{"compound": "ferroelectric LiNbO3", "space_group": "R3c", "method": "DFT-HSE06", "calculated VBM–CBM gap [eV]": 5.04, "expt.": "band gap = 3.88 eV (UV absorption edge)"}
{"compound": "trigonal As1 H2 O6 P1 Zr1", "space_group": "No. 156", "method": "HSE06+D3", "calculated VBM–CBM gap [eV]": 6.17}
{"compound": "tetragonal barium magnesium fluoride Ba₂MgF₆", "space_group": "No. 139", "system": "+1.5% equibiaxial strain in (001), other strain components zero", "method": "DFT-PBEsol", "lowest Γ-point phonon frequency excluding acoustic modes (imaginary reported as negative) [cm-1]": 60.25, "average electronic part of the relative permittivity": 2.529, "orientationally averaged refractive index in the long-wavelength limit": 1.590, "optical anisotropy Δn (ne − no)": -0.015}
{"compound": "tetragonal NbZn₂Ag intermetallic", "space_group": "No. 123", "method": "DFT-HSE06", "remark": "without LO-TO splitting", "ω_max(Γ) [cm-1]": 203}
{"compound": "orthorhombic LaPdCo₄ intermetallic", "space_group": "No. 65", "method": "DFT-r2SCAN", "calculated VBM–CBM gap [eV]": 0.00}
{"compound": "trigonal As2 F2 Hf1 O6", "space_group": "No. 164", "method": "SevenNet-l3i5+D3(BJ) (machine-learned potential)", "V/N [Å3/atom]": 15.3}
{"compound": "Cu2ZnSnS4", "space_group": "I-42m", "method": "N12", "remark": "without LO-TO splitting", "ω_max(Γ) [cm-1]": 351, "expt.": "Cu2ZnSnS4 (I-4): highest zone-centre phonon = 352 cm⁻¹ (single crystal, polarised Raman scattering)"}
{"compound": "rhombohedral Be3 Cd2 S2 Te3", "space_group": "No. 160", "method": "DFT-PBEsol", "V/N [Å3/atom]": 23.1}